La3RuI3 (P21/m): calculated and measured properties

### Volume
| source | value | notes |
|---|---|---|
| r²SCAN+rVV10 | 36.37 Å³/atom | calculated |
| PBE | 38.25 Å³/atom | calculated |
| HSE06+D3 | 34.2 Å³/atom | calculated |
| measured | 36.19 Å³/atom | 293 K, diffraction |